{"formula": "Ga3AlN3P", "sg": "Cm", "xc": "r²SCAN+rVV10", "enthalpy of formation [eV/atom]": -0.63}
{"formula": "GeSi2N4", "sg": "P21/m", "xc": "revPBE", "remark": "doubtful: it includes the strain energy of another functional's geometry", "enthalpy of formation [eV/atom]": -0.63}
{"formula": "cubic CsH6KRbSc", "sg": "F-43m", "xc": "revTPSS", "remark": "doubtful: it includes the strain energy of another functional's geometry", "enthalpy of formation [eV/atom]": -0.37}
{"formula": "orthorhombic ordered Hf0.5Ti0.5O2", "sg": "Pmn21", "xc": "DFT-PBE", "remark": "doubtful: it includes the strain energy of another functional's geometry", "enthalpy of formation [eV/atom]": -3.22, "measured": "HfTiO4 (orthorhombic alpha-PbO2 type, disordered, Pbcn): formation enthalpy = -2034 kJ/mol (powder, 298 K, oxide-melt solution calorimetry with tabulated oxide enthalpies)"}
{"formula": "orthorhombic S3Sb2", "sg": "Pnma", "case": "sheet, 1 layer thick", "xc": "PBE+D3(BJ)", "enthalpy of formation [eV/atom]": -0.24}
{"formula": "monoclinic InO7ScSi2", "sg": "C2", "xc": "DFT (LDA)", "remark": "doubtful: it includes the strain energy of another functional's geometry", "enthalpy of formation [eV/atom]": -3.06}
{"formula": "tetragonal CuNaSe", "sg": "P4/nmm", "xc": "DFT-PBEsol", "enthalpy of formation [eV/atom]": -0.59}
{"formula": "SnSi2C3", "sg": "Imm2", "xc": "rSCAN", "remark": "doubtful: it includes the strain energy of another functional's geometry", "enthalpy of formation [eV/atom]": 0.06}
{"formula": "Cu3Au-type Au3Pd", "xc": "DFT-PBEsol", "remark": "doubtful: it includes the strain energy of another functional's geometry", "enthalpy of formation [eV/atom]": -0.05, "measured": "Au3Pd (alloy, Fm-3m): formation enthalpy = -32 kJ/mol (298 K, direct reaction calorimetry)"}
{"formula": "rhombohedral CdCl6Ge", "sg": "R3", "case": "sheet, 1 layer thick", "xc": "PBE+D3(BJ)", "enthalpy of formation [eV/atom]": -0.94}
{"formula": "Hf4PtCd", "sg": "C2/m", "xc": "DFT-PBE", "enthalpy of formation [eV/atom]": -0.38}
{"formula": "orthorhombic ordered Hf0.5Ti0.5Si2", "sg": "F222", "xc": "DFT-PBE", "remark": "doubtful: it includes the strain energy of another functional's geometry", "enthalpy of formation [eV/atom]": -0.52}
{"formula": "InAlPSb", "sg": "P3m1", "xc": "DFT-PBEsol", "enthalpy of formation [eV/atom]": -0.13}
{"formula": "Sc4InN5", "sg": "I4/mmm", "xc": "WC", "remark": "doubtful: it includes the strain energy of another functional's geometry", "enthalpy of formation [eV/atom]": -1.85}
{"formula": "Ru2CoRh3", "sg": "P3m1", "xc": "PET-OMat-S (machine-learned potential)", "enthalpy of formation [eV/atom]": 0.07}
{"formula": "C49 HfSi2", "sg": "Cmcm", "xc": "DFT-PBEsol", "enthalpy of formation [eV/atom]": -0.66}